At the LAK level, AlNbTiC (#164) (biaxially strained by +1.5% in the (0001) plane) shows an electronic DOS in a window of about ±0.2 eV centered on the Fermi energy of 0.303 states/eV per atom.
At the DFT (LDA) level, NaSb2NbO6 (P4mm) shows a ΔH$_{f}$ of -1.9 eV/atom.
At the DFT-PBE level, beta-Si3N4 (P63/m) (-2% biaxial strain in the (10-10) plane) shows an atomic volume of 10 Å³/atom. In experiments on unstrained Si3N4 (P63/m), the volume is 10.39 Å³/atom (200 K, diffraction).
According to PBE+D3(BJ), W$_{3}$NbSe$_{6}$Te$_{2}$ (#6) has an atomic volume of 21 Å³/atom.
At the DFT-PBE level, GaInPSb (#25) (biaxially strained by -0.8% in the (001) plane) shows an energy difference ΔE with respect to the unstrained lattice of 1.053 meV/atom and an average in-plane normal stress (+ tensile, − compressive) of -0.689 GPa.
According to hybrid DFT (HSE06), an atomically thin sheet of Ga$_{2}$TeSe (remark: doubtful) has an ionization energy of 5.8 eV.
At the DFT-PBEsol level, Sn3S2Se (P-3m1) (+5.4% shear strain between [0001] and [1-100]) shows an energy difference ΔE with respect to the unstrained lattice of 12.21 meV/atom and a shear stress τ of 2.975 GPa.
According to DFT-PBE, HT-clinoenstatite MgSiO$_{3}$ (-0.5% uniaxial strain parallel to [100]) has a wavenumber of the lowest-lying optical phonon at the Brillouin zone centre (negative if imaginary) of 115.2 cm^-1, a one-third of the trace of the high-frequency dielectric tensor of 2.782 and a n$_{∞}$ (orientational average) of 1.668. In experiments on unstrained MgSiO3 (Pbca), the electronic permittivity is 2.69 (along b, 60 K, polarised infrared reflectance). In experiments on unstrained MgSiO3 (phase not stated), the refractive index is 1.65 (at 589 nm).
At the rev-vdW-DF2 level, In$_{2}$Zn$_{3}$S$_{6}$ (#156) shows a unit-cell parameter a of 3.882 Å, a c-axis lattice parameter of 18.32 Å, a ρ of 4.295 g/cm^3 and a mean nearest-neighbor separation of 2.388 Å. When In2Zn3S6 (P3m1) is measured, a = 3.87, c = 18.9 Å (X-ray diffraction). When In2Zn3S6 (hexagonal) is measured, the density is 4.31 g/cm³ (calculated from lattice parameters).
At the DFT-PBE level, Si$_{2}$CO$_{6}$ (#5) (-2% uniaxial strain parallel to [010]) shows a calculated VBM–CBM gap of 6.2 eV.
According to GFN1-xTB (tight binding), BN (#187) (-1.5% uniaxial strain parallel to [11-20]) has a wavenumber of the lowest-lying optical phonon at the Brillouin zone centre (negative if imaginary) of 10.89 cm^-1.
According to vdW-DF-cx, A15 AuTa$_{3}$ (#223) has an electronic DOS in a window of about ±0.2 eV centered on the Fermi energy of 1.459 states/eV per atom.